Simulation summary

In the lab, FeGe (P6/mmm) shows a = 5.002, c = 4.055 Å. Calculations on hexagonal FeGe with r2SCAN+D4 yield a lattice constant a of 4.968 Å and a lattice constant c of 4.073 Å.